Computed values

[DFT-PBEsol] Pt6Se (R-3m): volume = 15.4 Å³/atom
[r2SCAN+rVV10] KCuMnCl6 (P312): volume = 25.2 Å³/atom
[DFT (LDA)] La2GeI2 (R-3m), at 6 GPa: volume = 30.7 Å³/atom; vs experiment: La2GeI2 (R-3m) at ambient pressure: volume = 37.51 Å³/atom (diffraction)
[DFT-PBEsol] ordered Cd0.6Zn0.4Se0.6Te0.4 (R3m), at 4 GPa: volume = 21.4 Å³/atom
[TM] Heusler MnCo2Si (Fm-3m), -1.2% biaxial strain in the (001) plane: volume = 10.7 Å³/atom; vs experiment: unstrained MnCo2Si (Fm-3m): volume = 11.09 Å³/atom (diffraction)
[DFT-PBEsol] ordered Hf0.75Zr0.25Sb0.5As0.5 (P-3m1), +1.5% biaxial strain in the (10-10) plane: volume = 21.6 Å³/atom
[DFT-HSE06] KHCl2 (R-3m): volume = 31.5 Å³/atom
[MACE-MPA-0+D3(BJ) (machine-learned potential)] In6As5Sb (P3m1): volume = 29.7 Å³/atom